crystal & space group & case & functional & volume [Å³ per atom] & experiment \\
\hline
GaMn₂Si & No. 71 & - & GGA-PBEsol & 11.9 & - \\
AgAlS₂ & No. 156 & biaxially strained by +3% in the (0001) plane & WC & 18.7 & unstrained AgAlS2 (P3m1): volume = 18.14 Å³/atom (diffraction) \\